DFT results

## ZrTi3V6Ir2 in R3m
BEEF-vdW results
mean atomic volume: 15.5 Å³ per atom

## Sr3Mg2Cd2La in I4mm
r2SCAN results
mean atomic volume: 33.6 Å³ per atom

## trigonal CuScS2 in P3m1
PBEsol results
mean atomic volume: 17.5 Å³ per atom
experiment: volume 18.40 Å³/atom (diffraction)

## orthorhombic Ni2Y7TeSe in Imm2
PET-OMat-S (machine-learned potential) results
mean atomic volume: 25.5 Å³ per atom

## tetragonal Al2CuNi3 in P4/mmm
r²SCAN+rVV10 results
mean atomic volume: 11.3 Å³ per atom

## monoclinic ZrTl4Se4 in C2/m
rev-vdW-DF2 results
mean atomic volume: 29.0 Å³ per atom
experiment: ZrTl4Se4 (P-1): volume 28.50 Å³/atom (296 K, diffraction)

## orthorhombic RhZrMg in Pnma
PBEsol results
mean atomic volume: 17.8 Å³ per atom

## monoclinic Ir2Ru3Mn in P2/m
PET-OMat-S (machine-learned potential) results
mean atomic volume: 13.7 Å³ per atom

## monoclinic Y3Ca3AsP2S3 in Cm
r²SCAN+rVV10 results
mean atomic volume: 23.4 Å³ per atom

## monoclinic IrPtGeSi3 in Cm
PET-OMat-S (machine-learned potential) results
mean atomic volume: 16.5 Å³ per atom

## tetragonal NiReMn2Y2Si4 in I-4
PBEsol results
remark: doubtful
mean atomic volume: 15.5 Å³ per atom

## CoNi2Cu in I4/mmm
SevenNet-l3i5 (machine-learned potential) results
mean atomic volume: 11.0 Å³ per atom